- TiWCu4 (space group F-43m): DFT (PBE) magnetization M 0.27 μB/atom
- CrB (space group Cmcm), ε_[010] = +2%, uniaxial: DFT-LDA density of states N(E) averaged over approximately EF ± 0.2 eV 0.654 states/eV per atom, avg. Fermi velocity vF 3.479 10⁵ m/s, total energy per atom referenced to zero strain 5.440 meV atom⁻¹, stress along the uniaxial loading direction (positive for tension) 10.77 GPa
- beta-cristobalite SiO2 (space group Fd-3m): non-SCC DFTB (tight binding) (remark: without LO-TO splitting) ω_max(Γ) 1277 cm^-1 [observed: SiO2 (P42/mnm): highest zone-centre phonon 966.2 cm⁻¹ (Raman)]
- ordered In0.5Ga0.5As (space group Aem2), ε_[001] = -0.5%, uniaxial: r2SCAN meta-GGA longest center-to-vertex distance in the Ga coordination polyhedron 2.495 angstrom, mean ε_trans 0.162 %
- full-Heusler Fe2MnGe: DFT (PBE) (remark: not the ground state) heat of formation -0.12 eV per atom
- Hf2TiNbO8 (space group Cm): DFT (PBEsol) cell volume per atom 13.5 Å3/atom
- ordered Ge0.25Si0.75O2 (space group Imm2): rigid-ion Morse (force field) energy difference ΔE with respect to the Cmmm ordered configuration 0.183 meV atom⁻¹
- zinc-blende HgSe, under biaxial strain of +2.4% in the (111) plane: DFT (PBEsol) cell volume per atom 29.8 Å3/atom [observed: unstrained HgSe (F-43m): volume 28.07 Å³/atom (diffraction)]
- ordered Sn0.5Ge0.5O2 (space group Cmmm): r2SCAN meta-GGA cell volume per atom 10.7 Å3/atom
- cinnabar-type CdTe (space group P3221), lattice parameters set to HgTe values: r2SCAN meta-GGA Hill shear modulus 17.33 GPa, VRH-averaged elastic modulus E 45.00 GPa, C11 56.98 GPa, C12 21.98 GPa, C13 28.92 GPa, C33 63.56 GPa [observed: unstrained CdTe (F-43m): shear modulus 14 GPa (polycrystal, 298 K), Young's modulus 36.5 GPa]
- ordered Ta0.5Nb0.5Se4 (space group P422), under biaxial strain of -0.75% in the (001) plane: DFT (PBE) length of lattice vector a 5.943 angstrom, c-axis length 6.481 angstrom, theoretical density 6.570 g/cc, average nearest-neighbor distance 2.585 angstrom, min. Ta–1NN distance 2.685 angstrom, longest center-to-vertex distance in the Ta coordination polyhedron 2.685 angstrom
- fcc Cu: WC density of states N(E) averaged over approximately EF ± 0.2 eV 0.297 states/eV per atom, avg. Fermi velocity vF 10.91 10⁵ m/s
- NbTaSc2Se6 (space group R3): DFT-LDA density of states N(E) averaged over approximately EF ± 0.2 eV 0.517 states/eV per atom
- LaYPt4Ga4 (space group P4mm), at 12 GPa: DFT (PBEsol) relative volume variation -7.003 %
- LiMnO2 (space group P2/c): revPBE maximum site-projected spin moment 3.417 Bohr magnetons [observed: LiMnO2 (Pmmn): ordered moment 3.69 μB (for Mn, 11 K, neutron powder diffraction)]
- Rh (space group Fm-3m): DFT-LDA density of states N(E) averaged over approximately EF ± 0.2 eV 1.240 states/eV per atom, avg. Fermi velocity vF 6.389 10⁵ m/s, Hill shear modulus 185.6 GPa, VRH-averaged elastic modulus E 466.3 GPa, C11 505.0 GPa, C12 225.9 GPa [observed: shear modulus 154.2 GPa, Young's modulus 386 GPa (fcc), C11 413 GPa (fcc, 300 K), C12 194 GPa (fcc, 300 K)]
- westerveldite (FeAs), under biaxial strain of +2.4% in the (010) plane: WC magnetization M 0.00 μB/atom
- CdZnTe2 (space group Pmm2): PBE0@PBE computed smallest direct gap 2.211 eV
- Mo2WN3 (space group Cmc21): r2SCAN meta-GGA density of states N(E) averaged over approximately EF ± 0.4 eV 0.447 states/eV per atom
- AlGaB2N4 (space group Pm): PBE0 computed smallest direct gap 6.163 eV
- TiMg (space group Pm-3m): r2SCAN meta-GGA (remark: without LO-TO splitting) ω_max(Γ) 292 cm^-1
- Sn3SiO8 (space group R-3), +1% biaxial strain in the (0001) plane: DFT (PBE) computed smallest direct gap 1.304 eV
- Al6AgAuHf4 (space group C2/m): MACE-MPA-0 (machine-learned potential) cell volume per atom 17.6 Å3/atom
- ordered Zr0.5Hf0.5O2 (space group C2/m): MACE-MPA-0 (machine-learned potential) cell volume per atom 14.6 Å3/atom